First-principles data

Formula, Space group, System, Method, Remark, Result, experimental value
(310)-oriented InNi3N surface, "Pm-3m, no. 221", spin-unpolarized, r2SCAN meta-GGA, -, electron work function 4.56 eV, -
La8Si8CO28, "P1, no. 1", spin-unpolarized, r2SCAN meta-GGA, -, average volume per atom 13.2 A^3/atom, -
SnInCuSe4, "I-4, no. 82", -, DD-r2SCANH with spin-orbit coupling, -, minimum direct energy gap less the fundamental gap with the dielectric-dependent hybrid DD-r²SCANH 0.00 eV, -
alpha-Ca, -, -, revTPSS, -, ΔE_f 0.00 eV atom⁻¹, -
V3Si2O8, "Cmce, no. 64", -, r2SCAN meta-GGA, -, net magnetic moment μ 0.00 Bohr magnetons per atom, -
(111)-oriented CuNbGe surface, "P4/nmm, no. 129", -, the study of adsorption in HSE06 (starting from r2SCAN's structures), -, H adsorption energy (HSE06) -0.701 eV; CO adsorption energy (HSE06) -1.31 eV; HSE06 adsorption energy of H relative to that of CO 0.61 eV, -
SnTe, "Pnma, no. 62", -, r2SCAN+rVV10, -, average volume per atom 32.2 A^3/atom, SnTe (Fm-3m): volume = 31.45 Å³/atom (diffraction)
(011)-oriented SnPd3Ba surface, "Imma, no. 74", -, r2SCAN meta-GGA, -, surface formation energy 0.79 J/m2, -
Y3Au3Sb4, I-43d, -, DD-r2SCANH with spin-orbit coupling, -, minimum direct energy gap less the fundamental gap with the dielectric-dependent hybrid DD-r²SCANH 0.11 eV, -
Ni5Mo, "C2/m, no. 12", -, r2SCAN meta-GGA, -, calculated E_g 0.00 eV, -
VMg2O3, "P-3m1, no. 164", -, HSE06 hybrid DFT, -, calculated smallest direct gap 3.48 eV, -
Sb4Te3, R-3m, (10-17) surface, r2SCAN+D4, -, electron work function 4.20 eV, -
(310)-oriented Cd4Au2Ac surface, "I4/mmm, no. 139", -, r2SCAN meta-GGA, -, surface formation energy 0.61 J/m2, -
AgCuMg2, "P4/mmm, no. 123", "neutral copper-site vacancy, at the Cu-rich extreme", r2SCAN meta-GGA, -, formation energy 0.41 eV, -
tetragonal V5Si3, -, interstitial nitrogen, r2SCAN meta-GGA, -, binding energy (BE) of one additional N atom 0.22 eV; partial atomic volume of a single added N atom 4.4 Å³; change in total magnetization of the cell upon insertion of one N atom 0.00 Bohr magnetons, -
(101)-oriented MnZrSi surface, "Pnma, no. 62", -, r2SCAN meta-GGA, -, electron work function 3.57 eV, -
orthorhombic SnSrO3, "Pnma, no. 62", "ion: Cu, by: interstitial, directions: 1", "a search for hops corrected in HSE06 (with a learned potential, which alone relaxed some or all structures)", here with no correction for the supercell's size, lowest barrier to long-range interstitial Cu migration with the HSE06 hybrid functional 0.951 eV, -
RhMn4S8, "C2/m, no. 12", -, r2SCAN meta-GGA, -, calculated E_g 0.00 eV, -
CaAg2O4, I41/a, -, r2SCAN meta-GGA, -, average volume per atom 12.7 A^3/atom, -
Pb5Sb3O12F, "P6_3/m, no. 176", -, r2SCAN meta-GGA, -, ΔE_f -1.38 eV atom⁻¹, -
Al13La16, "P-62m, no. 189", -, r2SCAN meta-GGA, -, surface energy of the most stable facet and termination 0.75 J/m2, -
Rh5V2Ge, "P4/mmm, no. 123", -, r2SCAN meta-GGA, -, modulus of rigidity (G) 99 GPa; Young's modulus 262 GPa, -
BiLu3O6, "R-3, no. 148", -, r2SCAN meta-GGA, -, ΔE_f -3.11 eV atom⁻¹, -
(10-1)-oriented InSb2Se3 surface, "C2/m, no. 12", -, the study of adsorption in HSE06+D4 (starting from r2SCAN+rVV10's structures), -, E_ads(O) from HSE06+D4 0.85 eV, -